Simulation summary

* AgAlS2 (P3m1, no. 156), -0.5% (10-10) biaxial strain: PET-OMAD-S (machine-learned potential) volume per atom 17.8 A^3/atom [expt.: unstrained AgAlS2 (P3m1): volume = 18.14 Å³/atom (diffraction)]
* AsBiLu2O8 (C2, no. 5), -2.4% (001) biaxial strain: PBEsol static dielectric constant ε_0 18.1
* Na2TlGaSe6 (Cm): r²SCAN heat of formation -0.48 eV/atom
* InGaB2As4 (Amm2): r²SCAN heat of formation 0.02 eV/atom
* kotulskite (PdTe): HSE12 (remark: without LO-TO splitting) highest-frequency Γ mode without LO–TO splitting 183 cm-1
* CdMgSeTe (R3m, no. 160): BEEF-vdW harmonic average of the effective mass of holes over crystal directions 0.274 m_e
* BaAu2Si2 (I4/mmm): vdW-DF2 electronic density of states near the Fermi level (within about 0.2 eV) 0.432 states/eV per atom, Voigt–Reuss–Hill shear modulus 18.86 GPa, modulus of elasticity (Hill average) 51.01 GPa, C11 64.45 GPa, C12 52.73 GPa, C13 49.07 GPa
* half-Heusler PtSnTi: LDA volume per atom 18.9 A^3/atom [expt.: volume = 19.48 Å³/atom (diffraction)]
* Fe4ScTi (F-43m, no. 216): LDA (remark: doubtful) electronic density of states near the Fermi level (within about 0.2 eV) 0.949 states/eV per atom, spin polarization ratio near the Fermi energy 13.79 %, maximum local spin moment 1.704 μB
* AuHfSc2 (P4/mmm, no. 123): PBEsol B_0 93 GPa
* CrNi4 (I4/m, no. 87): r²SCAN (remark: doubtful: a missing or small moment may come from starting with too little spin, or none) frequency of the highest optical mode at Γ in the computed cell 290.1 cm-1
* PbS4Zn3 (P-43m, no. 215): PET-OMat-S (machine-learned potential) B_0 55 GPa
* Mg2ZnO3 (P-6m2), -1% biaxial strain in the (0001) plane: GW (G₀W₀@r²SCAN) computed energy gap 4.21 eV
* Cd2Hg3MgTe6 (P3m1, no. 156): PBEsol B_0 40 GPa
* MgPb2S2Se (Immm, no. 71): PBEsol shear sound speed (polycrystalline) 1.941 km s⁻¹, Debye temperature derived from elastic moduli 224.7 K
* Hg3Se2Te2Zn (Cmm2, no. 35): r²SCAN (remark: without LO-TO splitting) highest-frequency Γ mode without LO–TO splitting 192 cm-1